First-principles data

Task: estimate the PBE+D3 result for rock-salt MgS (Fm-3m).
Answer: average volume per atom 17.5 Å^3/atom
As measured, it has a volume of 17.61 Å³/atom (diffraction).

Task: estimate the PBE result for zinc-blende GaP (F-43m) (+1.6% biaxial strain in the (001) plane).
Answer: average volume per atom 21.6 Å^3/atom
In experiments on unstrained GaP (F-43m), the volume is 20.24 Å³/atom (diffraction).

Task: estimate the r²SCAN result for rhodium aluminide (RhAl) (P3m1).
Answer: average volume per atom 14.4 Å^3/atom

Task: estimate the PBEsol result for ordered Sc₀.₂₅In₀.₂₅Al₀.₅N (R3m).
Answer: average volume per atom 10.1 Å^3/atom

Q: What does r²SCAN give for MgSiO3 (R-3c)?
A: The average volume per atom is 10.4 Å^3/atom.
Measurements on MgSiO3 (Pbca) find a volume of 10.42 Å³/atom (diffraction).

Q: What does MEAM (force field) give for L12 CuPt3 (Pm-3m)?
A: The average volume per atom is 14.4 Å^3/atom.

Q: What does PBE give for hcp magnesium (P6₃/mmc)?
A: The average volume per atom is 22.9 Å^3/atom.
In the lab, Mg (P63/mmc) shows a volume of 23.24 Å³/atom (diffraction).

Task: estimate the SevenNet-l3i5 (machine-learned potential) result for HfTi₂CN₂ (I4mm).
Answer: average volume per atom 10.7 Å^3/atom

Task: estimate the PBEsol result for CuAgO (Cmme).
Answer: average volume per atom 14.6 Å^3/atom

Task: estimate the PET-OMat-S (machine-learned potential) result for NaSbF6 (Fm-3m).
Answer: average volume per atom 19.0 Å^3/atom
Measurements on it find a volume of 17.13 Å³/atom (diffraction).

Q: What does r²SCAN give for α-tantalum?
A: The average volume per atom is 18.2 Å^3/atom.
Measurements on Ta (Im-3m) find a volume of 18.06 Å³/atom (diffraction).

Q: What does PET-OMat-S (machine-learned potential) give for VTaC₂ (P6̄m2)?
A: The average volume per atom is 12.1 Å^3/atom.

Q: What does SCAN give for cubic strontium fluoride (Fm3̄m) (under an applied pressure of 10 GPa)?
A: The average volume per atom is 14.5 Å^3/atom.
In experiments on SrF2 (Fm-3m) at ambient pressure, the volume is 16.26 Å³/atom (diffraction).

Task: estimate the PBE result for hexagonal close-packed osmium.
Answer: average volume per atom 14.3 Å^3/atom
In experiments on it, the volume is 13.99 Å³/atom (diffraction).

Q: What does PBEsol give for Ruddlesden-Popper strontium orthotitanate (I4/mmm)?
A: The average volume per atom is 13.4 Å^3/atom.
As measured, it has a volume of 13.58 Å³/atom (diffraction).

Task: estimate the PBEsol result for delafossite copper indium oxide (R3̄m).
Answer: average volume per atom 13.7 Å^3/atom
When CuInO2 (R-3m) is measured, the volume is 13.60 Å³/atom (diffraction).

Q: What does r²SCAN give for TiTa₃C₄ (P4/mmm)?
A: The average volume per atom is 10.9 Å^3/atom.

Q: What does LDA give for rock-salt sodium fluoride (under an applied pressure of 3 GPa)?
A: The average volume per atom is 10.7 Å^3/atom.
Measurements on NaF (Fm-3m) at ambient pressure find a volume of 12.44 Å³/atom (303 K, diffraction).

Q: What does PBEsol give for GaInScN₃ (P3m1)?
A: The average volume per atom is 11.0 Å^3/atom.

Task: estimate the PBEsol result for NbAlCN (P3m1).
Answer: average volume per atom 12.4 Å^3/atom

Q: What does LDA give for Ru3Pt (P-6m2)?
A: The average volume per atom is 13.6 Å^3/atom.

Task: estimate the PET-OMAD-S (machine-learned potential) result for Ag₂SrGe₂ (I4/mmm).
Answer: average volume per atom 20.8 Å^3/atom
In experiments on it, the volume is 21.49 Å³/atom (diffraction).

Q: What does PET-OMAD-S (machine-learned potential) give for BaAgSb (P63/mmc)?
A: The average volume per atom is 30.5 Å^3/atom.
As measured, it has a volume of 30.99 Å³/atom (diffraction).

Task: estimate the SCAN result for GaBP₂ (P3m1).
Answer: average volume per atom 15.9 Å^3/atom